Crystal; Space group; System; Method; Remark; Result; observed
LuAgSn; P-62m; -; DFT (r2SCAN); -; "lattice parameter a 7.267 Å; cell length c 4.430 Å"; a = 7.238, c = 4.425 Å (polycrystal, X-ray diffraction)
Zr3Sc2C4; #12; substitutional Hf on the Zr site (Hf_Zr) (6-fold site), sublattice concentration 1/9; hybrid DFT (HSE06); -; average DOS within approximately ±0.4 eV of the Fermi level 0.280 states/eV per atom; -
Si5C3; #121; neutral Si vacancy defect (Vac_Si) (3-fold site), 40-atom host supercell; hybrid DFT (HSE06); doubtful: a label or description may not fit the structure that was computed; "calculated largest eigenvalue gap in the neighborhood of the Fermi level 0.712 eV; calculated highest occupied to lowest unoccupied eigenvalue gap 0.435 eV"; -
CoRh2Se6; #12; (100) facet, slab thickness = 9.1 Å; hybrid DFT (HSE06); doubtful: it includes the strain energy of another functional's geometry; surface energy γ 0.75 J m⁻²; -